According to r²SCAN+D4, CuC<sub>3</sub>N<sub>3</sub>H<sub>4</sub>Br in P-1, triclinic has a bulk modulus K of 24 GPa.

According to DFT-r2SCAN, SnRh<sub>2</sub>Ho in I4/mmm, tetragonal has a bulk modulus K of 154 GPa.

According to DFT-r2SCAN, Ta11RuSi24 in C2 has a bulk modulus K of 197 GPa.

At the r²SCAN+rVV10 level, ScCuIn2 in I4/mmm shows a bulk modulus K of 85 GPa.

At the r²SCAN+rVV10 level, In<sub>31</sub>PtTe<sub>16</sub>Se<sub>32</sub> in Cm, monoclinic shows a bulk modulus K of 18 GPa.

According to r²SCAN+rVV10, Rb2InGe4As7 in Cm has a bulk modulus K of 25 GPa.

According to DFT-r2SCAN, Zr<sub>2</sub>GeTe in R3m, rhombohedral has a bulk modulus K of 102 GPa.

At the r²SCAN+rVV10 level, Re<sub>5</sub>Ta<sub>6</sub>Ti in Cmmm, orthorhombic shows a bulk modulus K of 277 GPa.

At the DFT-r2SCAN level, RhLu<sub>7</sub>Gd<sub>8</sub>O<sub>24</sub> in P-1, triclinic shows a bulk modulus K of 164 GPa.

According to DFT-r2SCAN, Cr3MnGa2 in P4/mmm has a bulk modulus K of 85 GPa.

At the DFT-PBEsol level, IrNb<sub>15</sub>C<sub>8</sub> in Cm, monoclinic shows a bulk modulus K of 235 GPa.

According to DFT-r2SCAN, WSc<sub>23</sub>Se<sub>24</sub>S<sub>24</sub> in P1, triclinic has a bulk modulus K of 59 GPa.

At the r²SCAN+rVV10 level, ZrGe<sub>16</sub>Si<sub>15</sub>S<sub>48</sub> in P1, triclinic shows a bulk modulus K of 19 GPa.

According to r²SCAN+rVV10, GdLi<sub>3</sub>I<sub>3</sub>Br<sub>3</sub> in R3, rhombohedral has a bulk modulus K of 23 GPa.

According to r²SCAN+rVV10, La3ScO in Pm-3m has a bulk modulus K of 60 GPa.

At the r²SCAN+rVV10 level, Sc6Sn2O in Fm-3m shows a bulk modulus K of 87 GPa.

According to DFT-r2SCAN, Sc<sub>4</sub>Te<sub>4</sub>Se in I4/m, tetragonal has a bulk modulus K of 55 GPa.

According to r²SCAN+rVV10, Pb<sub>2</sub>TeO<sub>5</sub> in C2/c, monoclinic has a bulk modulus K of 88 GPa.

According to DFT-r2SCAN, Ni<sub>4</sub>Fe in I4/m, tetragonal has a bulk modulus K of 211 GPa.

At the r²SCAN+rVV10 level, Zr2Se in Pnnm shows a bulk modulus K of 129 GPa.

At the DFT-r2SCAN level, AlAu<sub>2</sub>Ag<sub>5</sub> in Pbam, orthorhombic shows a bulk modulus K of 117 GPa.

According to DFT-r2SCAN, Y3Sb2Se in Immm has a bulk modulus K of 69 GPa.

According to r²SCAN+rVV10, LiCl in P63mc has a bulk modulus K of 28 GPa. Experimentally, LiCl (Fm-3m) has a bulk modulus of 31.8 GPa (adiabatic).

According to DFT-r2SCAN, HgCuF<sub>5</sub> in C2/m, monoclinic has a bulk modulus K of 42 GPa.

At the DFT-r2SCAN level, CuScGe in P6<sub>3</sub>mc, hexagonal shows a bulk modulus K of 112 GPa.

According to r²SCAN+rVV10, TiPbO<sub>4</sub> in P4/n, tetragonal has a bulk modulus K of 86 GPa.

At the DFT-r2SCAN level, NbP in P-6m2 shows a bulk modulus K of 192 GPa. When NbP (I41md) is measured, the bulk modulus is 207 GPa (synchrotron XRD in a diamond anvil cell).

According to DFT-r2SCAN, Ir<sub>2</sub>Bi<sub>5</sub>O<sub>12</sub> in C2/m, monoclinic has a bulk modulus K of 120 GPa.

According to r²SCAN+rVV10, SnLa<sub>2</sub>S<sub>5</sub> in Pbam, orthorhombic has a bulk modulus K of 82 GPa.

According to DFT-r2SCAN, Zn<sub>4</sub>KP<sub>3</sub> in R-3m, rhombohedral has a bulk modulus K of 57 GPa.

At the DFT-r2SCAN level, Ti2V3C4 in C2/m shows a bulk modulus K of 235 GPa.

According to DFT-r2SCAN, ordered Sr<sub>2</sub>MnGe<sub>1.75</sub>Si<sub>0.25</sub>OS<sub>6</sub> in Cm, monoclinic has a bulk modulus K of 46 GPa.